First-principles data

Si2CGe in Pmn21; revPBE+D3(BJ)+SOC; density of states within about 0.2 eV of the Fermi level: 0.134 states/eV per atom
KZnBi intermetallic in P4/nmm; PBEsol+D3(BJ); volume: 27.7 Å³/atom
HfTiVN3 in P3m1, at 4 GPa; DFT (LDA); density of states within about 0.2 eV of the Fermi level: 0.488 states/eV per atom
anatase (titanium dioxide), +1% [110] uniaxial strain; SCAN; calculated smallest direct gap: 2.855 eV; vs expt.: unstrained TiO2 (anatase, I41/amd): smallest direct gap = 3.5 eV
YScInN₃ (yttrium scandium indium nitride) in I4mm, (100) plane strained biaxially by +1%; DFT-r2SCAN; lowest optical phonon at the zone centre (negative if imaginary): 109.9 cm⁻¹
MnCd2ZnO4 in P3m1; DFT-PBEsol; density: 5.962 g/cm³; mean distance to the nearest neighbour: 2.046 Å; lattice constant a: 3.432 Å; lattice constant c: 11.17 Å; mean distance from the Mn site to its 4 nearest neighbours: 2.024 Å
BST50 in P4/mmm; MACE-MPA-0 (machine-learned potential); volume: 12.7 Å³/atom
LaCuPS in P4/nmm; DFT-r2SCAN; calculated band gap: 0.00 eV
SnPtS3Se in P3m1; DFT-PBE; calculated smallest direct gap: 1.287 eV
cuprous oxide in Pn-3m, +2.4% (001) biaxial strain, out-of-plane dimension fixed; MS2; calculated band gap: 0.55 eV; vs expt.: unstrained Cu2O (cuprite, Pn-3m): band gap = 2.17 eV
germanium selenide, isolated sheet, both in-plane lattice constants changed by +3.2%; PET-OMAD-S (machine-learned potential); energy relative to the unstrained cell: 14.56 meV/atom; mean in-plane stress, positive in tension: 1.637 N/m
HfFeP (hafnium iron phosphide) in Pnma; DFT-PBE; largest spin moment on one atom: 0.000 μB
GeSSe in P3m1, under uniaxial strain of +1% in the [1-100] direction, other dimensions fixed; PBE+D3 (remark: without LO-TO splitting); highest zone-center phonon frequency: 346 cm-1
Co2Cu in P4/mmm; PET-OMat-S (machine-learned potential) (remark: without LO-TO splitting); highest zone-center phonon frequency: 328 cm-1
InGaSSe in P3m1, (0001) plane strained biaxially by -1.5%; DFT (LDA); hole mass (harmonic mean over directions): 0.237 m_e
PbSi4C5 in R3m; DFT-r2SCAN; hole mass (harmonic mean over directions): 0.599 m_e
κ-Fe3AlC in Pm-3m; DFT-PBEsol; density of states within about 0.2 eV of the Fermi level: 1.016 states/eV per atom; spin polarisation near the Fermi level: -47.43 %; largest spin moment on one atom: 1.026 μB
SnSiO₄ in P321; MACE-MPA-0 (machine-learned potential); lowest optical phonon at the zone centre (negative if imaginary): -86.11 cm⁻¹
GdScFe₄ intermetallic in F-43m; DFT-r2SCAN (remark: not the ground state); density of states within about 0.2 eV of the Fermi level: 0.839 states/eV per atom; spin polarisation near the Fermi level: -67.40 %; largest spin moment on one atom: 6.522 μB
GaAlSb₂ (gallium aluminum antimonide) in Cm, -0.8% [001] uniaxial strain; PBE0@PBE; calculated smallest direct gap: 1.504 eV
V2PAsS6 in Cm; WC; net magnetic moment: 0.40 μB/atom
Rb₂NiO₂ (rubidium nickel oxide) in I4/mmm; DFT-PBEsol; bulk modulus: 28 GPa
Na₂TiCrO₆ (sodium titanium chromium oxide) in P4/mmm; PET-MAD-S 1.6 (machine-learned potential); volume: 10.6 Å³/atom
Al₄Te₂SeS in P3m1, (0001) plane strained biaxially by -1.6%; PBE+D3(BJ); energy relative to the unstrained cell: 4.451 meV/atom; mean in-plane stress, positive in tension: -1.683 GPa
TaW₃Se₈ (tantalum tungsten selenide) in Imm2; r2SCAN+rVV10; volume: 21.0 Å³/atom
CuGaSSe in Cc, -0.75% biaxial strain in the (001) plane; PBE+D4; calculated smallest direct gap: 0.314 eV; vs expt.: unstrained CuGaSSe (I-42d): band gap = 2.08 eV (experimental value quoted from Samanta)
SbVC₂, isolated sheet, both in-plane lattice constants changed by +2.4%; DFT-r2SCAN; energy relative to the unstrained cell: 19.04 meV/atom; mean in-plane stress, positive in tension: 5.319 N/m
niobium phosphide in P6₃/mmc, initial structure: wurtzite; DFT-PBE; energy relative to the I41md structure: 449.4 meV/atom
Pb₂TiZrO₆ (lead titanium zirconium oxide) in P4/mmm; DFT-PBE; volume: 13.5 Å³/atom
platinum digermanide in Pnnm; AM05 (remark: doubtful: it includes the strain energy of another functional's geometry); formation energy: -0.36 eV/atom
Ti₂NbN₃ (titanium niobium nitride) in C2/m, +2.4% shear deformation between [010] and [100]; DFT (LDA); mean distance to the nearest neighbour: 2.089 Å; shortest distance from N to its first shell of neighbours: 2.060 Å; longest distance from N to its first shell of neighbours: 2.164 Å
gadolinium oxide in P-4m2; DFT-PBEsol; largest spin moment on one atom: 6.767 μB; energy relative to the C2/m structure: 194.8 meV/atom